Static dielectric constant, by material and method

### zinc-blende GaP (F-43m)
| source | value | notes |
|---|---|---|
| PW91 | 12.92 | calculated |
| LDA | 12.46 | calculated |
| r2SCAN | 11.4 | calculated |
| PBE0 | 10.8 | calculated |
| HSEsol | 10.9 | calculated |
| r2SCAN+D3(BJ)-ATM | 11.27 | calculated |
| PBEsol | 12.66 | calculated |
| PBE | 12.93 | calculated |
| lab | 11.1 | zincblende, 298 K |
| lab | 11.2 | 300 K |
| lab | 11.11 | zinc blende, 300 K |
| lab | 10.7 | table mostly at 300 K |

### BaTm2ZnO5 (Pnma)
| source | value | notes |
|---|---|---|
| PBEsol | 19.5 | calculated |
| r2SCAN+D4 | 17.8 | calculated |
| PBE | 21.9 | calculated |
| r2SCAN | 18.1 | calculated |
| LDA | 18 | calculated |
| BLYP | 24.1 | calculated |
| HSE06 | 19 | calculated |
| PBE0 | 18.8 | calculated |
| lab | 16.1 | at 9.9 GHz |

### RbF (Fm-3m)
| source | value | notes |
|---|---|---|
| LDA | 6.062 | calculated |
| lab | 6.5 | table mostly at 300 K |

### trigonal Cs3Bi2Br9
| source | value | notes |
|---|---|---|
| r2SCAN+rVV10 | 9.5 | calculated |
| r2SCAN and r2SCAN+rVV10 | 9.52 | calculated |
| lab | 11.75 | single crystal |